Formula  Space group  Case  measured  Method  Remark  Result
Hf3TaN  Pm-3m  -  -  SevenNet-0 (machine-learned potential)  without LO-TO splitting  highest phonon wavenumber at q = 0 (without LO–TO splitting) 356 cm-1
Cs5CuO2Te  P4/mmm  -  -  r2SCAN  -  lowest zone-center optical phonon frequency (negative if imaginary) 34.58 cm-1
SrZrSi2O7  Cmcm  -  -  r2SCAN  without LO-TO splitting  highest phonon wavenumber at q = 0 (without LO–TO splitting) 1211 cm-1
CdGaBiTe2Se2  C2  -  -  PBEsol  -  polycrystalline transverse sound velocity 1.256 km/s; Debye temperature from elastic constants 139.7 K
CaZnAsH  R-3m  -  -  LDA  -  me* 0.47 m_0
Al4PAs2Sb  P-42m  -1.2% uniaxial strain along [110]  -  GAM  -  V/N 24.4 Å^3/atom
K4NiSb2S8  P-1  -  -  LDA  -  formation enthalpy -0.75 eV/atom
K3Cu3As2  R-3m  -  -  r2SCAN  -  V/N 24.4 Å^3/atom
MgZn3Te4  P-43m  +3% biaxial strain in the (110) plane, other dimensions held  -  PBEsol  without LO-TO splitting  highest phonon wavenumber at q = 0 (without LO–TO splitting) 244 cm-1
Ba2BiTaO6  R-3  pressure: 20 GPa  Ba2BiTaO6 (R-3): band gap 3.2 eV (film, 40 nm, optical absorption)  HSE06  -  computed band gap 3.16 eV
Ti4PtLi  P4/mmm  (110) biaxial strain, ε = -2.4%  -  r2SCAN+SOC  -  density of electronic states g(E) within roughly 0.2 eV on either side of the Fermi level 0.535 states/eV per atom; ΔE vs. the undeformed cell 8.838 meV per atom; average in-plane stress (tensile positive) -3.672 GPa
SrCaSc2As2O2  Pm  -  -  rVV10  -  V/N 22.1 Å^3/atom
Ra2YMoO6  Fm-3m  (001) biaxial strain, ε = +0.75%  -  PBEsol  -  density of electronic states g(E) within roughly 0.2 eV on either side of the Fermi level 0.355 states/eV per atom; ΔE vs. the undeformed cell 1.666 meV per atom; average in-plane stress (tensile positive) 2.314 GPa
HfTiZr6Pd4  I4mm  -  -  TM  -  V/N 19.2 Å^3/atom
Y2SSeH2  P-3m1  -  -  vdW-DF3-opt2  -  formation enthalpy -1.63 eV/atom
ordered TaSe0.75S1.25  Cm  -  -  rVV10  -  V/N 21.1 Å^3/atom